When Ca at the Sr position (site 1 of 2) in O9 Ru1 Sr3 Zr2 (space group P4/mmm) (1-in-6 replacement) is calculated with HSE06, the substitutional energy is 0.60 eV.

In experiments on undoped AgGaS2 (I-42d), the band gap is 2.58 eV. We ran r2SCAN on Y at the Ag position in chalcopyrite silver gallium sulfide (1-in-16 replacement) (remark: doubtful: the moment doesn't fit the electron count, so bands are partly filled on this k-mesh) and found that its calculated maximum gap around the Fermi energy is 1.465 eV and its calculated ε(lowest unoccupied) − ε(highest occupied) is 0.000 eV.

We ran HSE06 on F at the O position (site 4 of 7) in Ge2 Na2 O7 Zr1 (space group P-1) (1-in-14 replacement) and found that its calculated maximum gap around the Fermi energy is 2.351 eV, its calculated ε(lowest unoccupied) − ε(highest occupied) is 1.971 eV and its total spin moment per cell is 1 Bohr magnetons.

We ran HSE12 on Al at the Ru position (site 1 of 2) in 9R-barium ruthenate (1-in-6 replacement) and found that its density of electronic states g(E) within roughly 0.4 eV on either side of the Fermi level is 0.221 states/eV per atom.

When Y2NiZn (space group P4/mmm) is calculated with PBEsol, the calculated VBM–CBM gap is 0.00 eV.

When Ag1 Cu1 Ni4 (space group P-1) is calculated with PBEsol, the density of electronic states g(E) within roughly 0.4 eV on either side of the Fermi level is 1.458 states/eV per atom, the near-E_F spin polarization is -48.24 % and the largest atomic spin magnetic moment is 0.459 Bohr magnetons.

When the Ba2 Cu1 Li1 P2 (11-20) surface (space group P-6m2) (8.6 Å thick) is calculated with HSE06, the γ_surf is 0.69 J m⁻².

When Ge substituting for O in GdVO4 (space group I41/amd) (1 in 24) is calculated with HSE06, the calculated ε(lowest unoccupied) − ε(highest occupied) is 1.637 eV, the total spin moment per cell is 44 Bohr magnetons and the largest atomic spin magnetic moment is 6.953 Bohr magnetons.

We ran r²SCAN+SOC on Pb at the Nb position (site 2 of 2) in N6 Nb3 Ta2 V1 (space group P-6m2) (1-in-12 replacement) and found that its density of electronic states g(E) within roughly 0.4 eV on either side of the Fermi level is 0.280 states/eV per atom.

When Li at the Al position in Al1 Co2 Ta1 (space group Fm-3m) (1-in-8 replacement) is calculated with PBEsol, the substitutional energy is 1.56 eV.

When a neutral Te vacancy defect (site 1 of 4) in Cd4 Hg3 Se3 Te4 (space group Cm) (42-site supercell) is calculated with r2SCAN, the mean radial displacement of the defect's first coordination shell (positive outward) is -0.411 Å and the largest host-atom relaxation distance is 1.043 Å.

We ran PBEsol+DMFT on Ti at the Co position in cobalt distannide (space group I4/mcm) (1-in-8 replacement) and found that its max. long-lived d moment (PM state) is 0.228 Bohr magnetons and its highest instantaneous on-site magnetic moment of the d electrons is 1.675 Bohr magnetons.

When a neutral Zn vacancy defect (site 5 of 5) in Cd1 Te6 Zn5 (space group P3m1) (36-site supercell) is calculated with HSE06, the calculated ε(lowest unoccupied) − ε(highest occupied) is 0.000 eV.

When Au4 Ba1 Pd2 (space group I4/mmm) is calculated with PBEsol (remark: doubtful: the k-mesh, or the interpolation on it, may be too coarse), the density of electronic states g(E) within roughly 0.4 eV on either side of the Fermi level is 0.389 states/eV per atom.

We ran HISS on the Al1 Fe1 La2 O6 (100) surface (space group I4/m) (8.1 Å thick) (remark: not the ground state) and found that its electron affinity is 2.87 eV.

When Au8 Ga2 Sb1 (space group C2/m) is calculated with r2SCAN, the atomic volume is 18.6 A^3/atom.

We ran r2SCAN on a neutral native Ba interstitial in Ba3 O9 Sn2 Ta1 (space group P4/mmm) (30-site supercell) and found that its largest host-atom relaxation distance is 0.633 Å.

When Ag1 Hg2 Pd4 (space group Immm) is calculated with r2SCAN, the transverse wave speed c_T in a polycrystalline solid is 1.710 km s⁻¹ and the Θ_D (elastic) is 224.7 K.

When the Si6 Ta1 Ti2 (001) surface (space group C222) (6.5 Å thick) is calculated with r2SCAN, the mean NN distance is 2.588 Å, the height difference between the highest and lowest nuclei in the film is 4.438 Å and the minimum interatomic distance is 2.579 Å.

We ran r2SCAN on the Ga3 Ir2 Pd1 (110) surface (space group P4/mmm) (6.2 Å thick) and found that its density of electronic states g(E) within roughly 0.2 eV on either side of the Fermi level is 0.531 states/eV per atom.

We ran HSEsol on a neutral Sb-on-Cu antisite (site 2 of 3) in Sr2Cu4AsSb3 (space group P-4m2) (30-atom cell) and found that its density of electronic states g(E) within roughly 0.4 eV on either side of the Fermi level is 0.212 states/eV per atom.

When S at the Se position (next to 5 Ag and 1 Te) in ordered Ag2Te0.5Se2.5 (space group I4/m) (1-in-15 replacement) is calculated with PET-OMat-S (machine-learned potential), the substitutional energy is 0.08 eV.

We ran r2SCAN on Al2 Ti1 (space group I4/mmm) and found that its density of electronic states g(E) within roughly 0.4 eV on either side of the Fermi level is 0.573 states/eV per atom.

When Re at the Ga position in TlSe-type In0.5Ga0.5Te (space group I4/mcm) (1-in-8 replacement) is calculated with HSE06, the calculated maximum gap around the Fermi energy is 0.343 eV and the calculated ε(lowest unoccupied) − ε(highest occupied) is 0.000 eV.

We ran PBEsol on zinc-blende tin carbide and found that its calculated VBM–CBM gap is 0.78 eV.

When a neutral Ba vacancy defect in Ba2 O6 Sc1 Sn1 (space group Fm-3m) (30 atoms per supercell, pure elements as reference) is calculated with r2SCAN, the formation enthalpy is 10.47 eV.

When the (110) surface of Zn2OS (space group I-42d) (5.2 Å film) is calculated with r²SCAN+rVV10, the γ_surf is 0.87 J m⁻².

We ran PBEsol on a sheet of Zr2TiS6 and found that its electron affinity is 5.60 eV.

When Ag3 Ba5 (space group Fmmm) is calculated with HSE06, the density of electronic states g(E) within roughly 0.4 eV on either side of the Fermi level is 0.792 states/eV per atom.

When the (101) surface of NaFeP (space group P4/nmm) (9.8 Å film) is calculated with r2SCAN (remark: doubtful: the cells may be in different spin or electronic states, so their differences needn't come from the stated change), the density of electronic states g(E) within roughly 0.2 eV on either side of the Fermi level is 0.373 states/eV per atom and the near-E_F spin polarization is -25.69 %.

When the Au2 Mg1 Sc1 (110) surface (space group Fm-3m) (11.7 Å thick) is calculated with PBEsol, the γ_surf is 1.19 J m⁻².

We ran BEEF-vdW on Fe at the Co position in hexagonal tricobalt nitride (1-in-18 replacement) and found that its density of electronic states g(E) within roughly 0.4 eV on either side of the Fermi level is 1.204 states/eV per atom, its near-E_F spin polarization is -49.06 %, its total spin moment per cell is 17.37 Bohr magnetons and its largest atomic spin magnetic moment is 2.122 Bohr magnetons.